In experiments on NbO(PO4) (Pnma), the volume is 14.25 Å³/atom (diffraction). Calculations on orthorhombic NbO(PO4) in Pnma with DFT-r2SCAN yield a V/N of 14.6 A^3/atom.
With r2SCAN+rVV10, we obtain for Tl2Sc2TeS6 in C2/m (at 300 K) a third-order anharmonic force in classically sampled thermal configurations as a percent of the harmonic force of 19, a four-phonon scattering as a percentage of all scattering of heat-carrying phonons of 19 and a Wigner coherence term as a percentage of total κL of 18.
With PBEsol on HSE06 bands+SOC, we obtain for electron transport in CuAu-ordered GaAlAs2 in P-4m2, No. 115 a m*_DOS (all valleys, 300 K) of 0.29 m₀, a band-edge effective density of states at T = 300 K of 0.39 ×10¹⁹ per cm³, a modelled thermopower at 300 K for a carrier density of 1 × 10¹⁸ cm⁻³ of -290 uV/K, a calculated maximum power factor S²σ at T = 300 K of 30 μW/(cm K²), a high-frequency relative permittivity of 9.50 and a static dielectric constant of 11.5.
Calculations on lanthanum antimonide (La4Sb3) in I-43d, No. 220 with DFT-r2SCAN yield a critical temperature for superconductivity with Coulomb parameter μ* = 0.10 of 3.6 K and a critical temperature for superconductivity with Coulomb parameter μ* = 0.16 of 1.8 K.
With DFT-r2SCAN, we obtain for intermetallic PtIn2 in Fm-3m, No. 225 a Pt–In nearest-neighbor distance of 2.77 Å.
With r2SCAN+U, we obtain for DyNi(SO4)(OH)3 in Pnma an O a-axis RMS displacement at 298 K of 0.095 Å, a r.m.s. amplitude of vibration of oxygen parallel to the b axis at 298 K of 0.104 Å and a root mean square atomic displacement (O, ∥ c, 298 K) of 0.097 Å.
Calculations on stannite-type Cu2ZnSiTe4 with r2SCAN+SOC (remark: The undoped crystal's own electrons and holes change the coefficient by 10 μV/K or more up to 10¹⁹ per cm³ at 600 K and up to 10¹⁹ at 900 K, and the second set's often at heavier doping and lower temperature too. Those values, of which some even have their sign reversed, hang on the gap, and on giving electrons and holes the same relaxation time. r2SCAN usually makes a gap too narrow. HSE06 gives these bands a gap of 0.84 eV) yield a Seebeck coefficient at zero doping and T = 300 K of -186 uV/K, a Seebeck coefficient at zero doping and T = 600 K of -116 uV/K and a Seebeck coefficient at zero doping and T = 900 K of -82 uV/K.
Calculations on strontium silver fluoride (SrAgF4) in I4/mcm, No. 140 with DFT-r2SCAN yield a high-frequency edge of the phonon DOS of 480 cm⁻¹, a maximum ωLO(Γ) of 471 cm⁻¹, a DOS-weighted average phonon frequency ωav of 219 cm⁻¹, a Debye temperature from the mean phonon frequency of 420 K, a maximum phonon gap of 17 cm⁻¹ and a zero-point energy of 40.8 meV/atom.
Calculations on electron transport in BaZn(CO3)2 in R-3, No. 148 with r2SCAN+SOC yield a thermopower S with 1e+18 carriers/cm³ at 900 K of -616 uV/K, a thermopower S with 1e+19 carriers/cm³ at 900 K of -419 uV/K, a thermopower S with 1e+20 carriers/cm³ at 900 K of -227 uV/K and a thermopower S with 1e+21 carriers/cm³ at 900 K of -78 uV/K.
Calculations on electron transport in magnesium mercury selenide (MgHgSe2) in R3m, No. 160 with HSE06+SOC yield a thermopower S with 1e+18 carriers/cm³ at 600 K of -297 uV/K and a thermopower S with 1e+19 carriers/cm³ at 600 K of -127 uV/K.
Calculations on Ba3NF3 in P21/m with DFT-r2SCAN yield a centre of the most intense infrared absorption band of 121 cm⁻¹, an intensity of the strongest IR band of 966 km/mol, a sum of infrared (IR) band intensities of 3579 km/mol and a highest longitudinal-optic (LO) polar mode frequency of 421 cm⁻¹.
Measurements on MgMoO4 (C2/m) find a refractive index of 1.84 (powder, at 589 nm, greatest principal value, grain immersion in white light). With DFT-r2SCAN, we obtain for magnesium molybdenum oxide (MgMoO4) in I4_1/amd, No. 141 (remark: has imaginary modes) a high-frequency relative permittivity of 3.38, a refractive index n of 1.84, an optical birefringence of 0.043, a normal-incidence reflectance below the band gap of 0.087, an αe of 7.93 Å³ per formula unit and a highest longitudinal-optic (LO) polar mode frequency of 973 cm⁻¹.